DFT results

With GGA-PBEsol, we obtain for Na₂O in Pn3̄m (in the Ag₂O lattice) a calculated direct gap Eg,dir of 0.786 eV.
Calculations on NaSn in P4/mmm with GGA-PBEsol yield an electronic DOS in a window of about ±0.2 eV centered on the Fermi energy of 0.450 states/eV per atom and an average electron speed at the Fermi level of 9.929 10⁵ m/s.
With GGA-PBEsol, we obtain for hexagonal YAlO₃ in P6₃/mmc (+4.5% isotropic strain within the (112̄0) plane) a calculated energy gap of 3.14 eV.
As measured, SbO2 (C2/c) has a = 12.057, b = 4.835, c = 5.384 Å (single crystal, single-crystal X-ray diffraction, on the paper's own axes). As measured, unstrained SbO2 (phase not stated) has a density of 6.695 g/cm³ (specific gravity). With GGA-PBEsol, we obtain for β-SbO₂ in C2/c (uniaxial [100] strain of +3%) a lattice parameter along the a axis of 12.43 Å, a unit-cell edge length b of 4.840 Å, a lattice parameter c of 5.382 Å, a density of 6.531 g/cm³, an average nearest-neighbor distance of 2.013 Å and a minimum distance from Sb to its nearest neighbors of 1.978 Å.
With SevenNet-l3i5+D3(BJ) (machine-learned potential), we obtain for InAlAs2 in Pmn21 a mean atomic volume of 25.6 Å³ per atom.
Calculations on BaSrNiWO₆ in F4̄3m (uniaxial [001] strain of -1.6%) with GGA-PBEsol yield a mean atomic volume of 12.4 Å³ per atom.
Calculations on In₃PAs₂ in I4̄m2 with mBJ yield a harmonic average of the effective mass of holes over crystal directions of 0.127 m₀.
With GGA-PBE, we obtain for TiWCo4 in F-43m a mean atomic volume of 12.1 Å³ per atom.
With PET-OMAD-S (machine-learned potential), we obtain for Sn2Si3CGe4 in Imm2 a lowest optical-branch frequency at the BZ center (negative for an imaginary mode) of 27.43 cm-1.
With rev-vdW-DF2, we obtain for WReSe₄ in P2₁/m an electronic DOS in a window of about ±0.4 eV centered on the Fermi energy of 0.351 states/eV per atom.
Calculations on alpha-WP₂ (+2% isotropic strain within the (100) plane) with PW91 yield an electronic DOS in a window of about ±0.2 eV centered on the Fermi energy of 0.273 states/eV per atom.
Calculations on TiWO₅ in I4mm with LAK (remark: doubtful) yield a harmonic average of the effective mass of holes over crystal directions of 1.457 m₀.
With PBE+D3(BJ), we obtain for InAlSb₂ in Amm2 (remark: doubtful: it relaxed to a cell whose proportions differ from the given one's by over 8%) an electronic DOS in a window of about ±0.2 eV centered on the Fermi energy of 0.352 states/eV per atom.
Calculations on Mo₂S₃Se in P3m1 (uniaxial [11̄00] strain of +0.5%) with PBE+D3(BJ) yield a total energy per atom referenced to zero strain of 0.247 meV atom⁻¹ and a uniaxial stress (+ tensile, − compressive) of 1.022 GPa.
With GGA-PBEsol, we obtain for PbSiGe₂ in P4̄m2 (in the SnSiGe₂ lattice) a K0 of 70 GPa.
Calculations on B1 ZrN (+2% isotropic strain within the (001) plane) with vdW-DF-cx yield a lowest optical-branch frequency at the BZ center (negative for an imaginary mode) of 447.6 cm-1.
With BKS (force field), we obtain for stishovite (SiO₂) in P4₂/mnm ([001], [110] shear strain component = +4.5%) a total energy per atom referenced to zero strain of 13.29 meV atom⁻¹ and a stress in shear of 12.41 GPa.
Calculations on Hg7SeSTe5 in Cm (+1.5% biaxial strain in the (001) plane) with DFT-LDA yield a calculated energy gap of 0.00 eV.
Calculations on DyFe₃Zn₂ in P6/mmm with GGA-PBE yield a lattice parameter along the a axis of 8.747 Å and a lattice parameter c of 4.175 Å.
Calculations on Sc₂Ge₂Te₅ in P3̄m1 (at 8 GPa) with rev-vdW-DF2 yield a lattice parameter along the a axis of 3.976 Å, a lattice parameter c of 16.26 Å, a density of 6.515 g/cm³, an average nearest-neighbor distance of 2.819 Å, a minimum distance from Sc to its nearest neighbors of 2.773 Å and a longest Sc–neighbour distance in the first coordination sphere of 2.936 Å.
With GGA-PBEsol, we obtain for ZrMn₆Al₃As₃ in P6̄m2 (+4.5% isotropic strain within the (0001) plane) a mean atomic volume of 14.8 Å³ per atom.
Calculations on ScInAl₂N₄ in I4̄ with PET-OMAD-S (machine-learned potential) yield an elastic constant C44 of 95.50 GPa, a ν_VRH of 0.324, a longitudinal sound speed in the polycrystalline material of 7.485 km/s, a shear sound speed (polycrystalline) of 3.818 km/s and a Debye temperature derived from elastic moduli of 549.3 K.
With GGA-PBEsol, we obtain for Al₂NP in R3m (-1.5% isotropic strain within the (0001) plane) a mean atomic volume of 14.6 Å³ per atom.
Calculations on Li4YTaO6 in C2 with revPBE (remark: doubtful: it includes the strain energy of another functional's geometry) yield an E_form of -2.51 eV/atom.
Calculations on ZrNb₃C₂N₂ in P3̄m1 (P3̄m1 configuration, 25% heteroatomic pairs) with GGA-PBEsol yield a mean atomic volume of 11.0 Å³ per atom.
With r2SCAN meta-GGA, we obtain for AlSb in R3̄m (at 2 GPa) an electronic DOS in a window of about ±0.2 eV centered on the Fermi energy of 0.487 states/eV per atom and an average electron speed at the Fermi level of 14.47 10⁵ m/s.
In the lab, unstrained LiNbO3 (R3c) shows a volume of 10.62 Å³/atom (300 K, diffraction). Calculations on LiNbO₃ in P2₁/c (uniaxial [100] strain of -2.25%) with PET-OMAD-S (machine-learned potential) yield a mean atomic volume of 11.8 Å³ per atom.
In the lab, TaVO5 (Pnma) shows a volume of 16.19 Å³/atom (diffraction). Calculations on TaVO₅ in Cmcm with PET-MAD-S 1.6 (machine-learned potential) yield a mean atomic volume of 16.0 Å³ per atom.
Calculations on bulk Janus 3R-MoSSe (ε_biax = +2% in the (0001) plane, all other strains zero) with PBE+D3(BJ) yield a static dielectric constant ε0 of 14.5.
With WC, we obtain for a sheet of W₂Se₃S (uniaxial Δa/a0 = +3%, with a the shortest lattice vector) an electron affinity χ of 3.97 eV.
With r2SCAN+rVV10, we obtain for Mo₄Se₃S₅ in Cm (-3.6% isotropic strain within the (100) plane) a calculated direct gap Eg,dir of 1.285 eV.
With GGA-PBE, we obtain for RbKHgO₂ in I4mm (uniaxial [001] strain of +1.2%) a calculated direct gap Eg,dir of 2.000 eV.